Na2C3O2 (C2/c): theory against experiment

Volume. Experiment gives 13.64 Å³/atom (293 K, diffraction). Calculations give 13.33 Å³/atom with DFT (r2SCAN).